Computed values

crystal	symmetry	method	atomic volume [Å^3/atom]	experiment
CsYTe3O8	R-3	GGA-PBEsol	17.1	volume 17.48 Å³/atom (298 K, diffraction)
Pb2V2O5(SeO3)2	P-1	LAK	14.6	volume 14.04 Å³/atom (293 K, diffraction)
AuCu3-type TmIn3	-	vdW-DF2	27.6	volume 23.72 Å³/atom (diffraction)
TiCl4	P21/c	PET-OMATPES (a learned potential that was trained on r2SCAN), at its own relaxed structure and not DFT's	32.2	volume 29.62 Å³/atom (150 K, diffraction)
Sb5O7I	P21/c	vdW-DF-cx	18.5	volume 19.20 Å³/atom (diffraction)
demicheleite-(Cl) (BiSCl)	Pnma	r2SCAN-L	27.0	volume 25.79 Å³/atom (diffraction)
marcasite-type RuP2	-	GGA-PBEsol	14.3	volume 14.42 Å³/atom (diffraction)
Cu3CdTi4O12	Im-3	revPBE+D3	10.1	volume 10.09 Å³/atom (diffraction)
corundum-type Mg4Ta2O9	-	BEEF-vdW	11.2	volume 10.82 Å³/atom (diffraction)
K3SmGa3B12S12I	P6322	vdW-DF2	22.1	volume 21.05 Å³/atom (293 K, diffraction)
NaCl-type NdN	-	BEEF-vdW	17.4	volume 16.90 Å³/atom (diffraction)
Ni3Sn-type Mg3Cd	-	vdW-DF-cx	21.5	-
rutile-type CrO2	-	r2SCAN+rVV10	9.3	volume 9.50 Å³/atom (diffraction)
tetragonal Nb5Ge3	-	GGA-PBE	16.9	-
alpha-Cs3Sb2Cl9	P321	RPBE	40.9	volume 33.68 Å³/atom (diffraction)
CuSiO3·H2O	R-3	GGA-PBEsol	9.9	volume 9.99 Å³/atom (diffraction)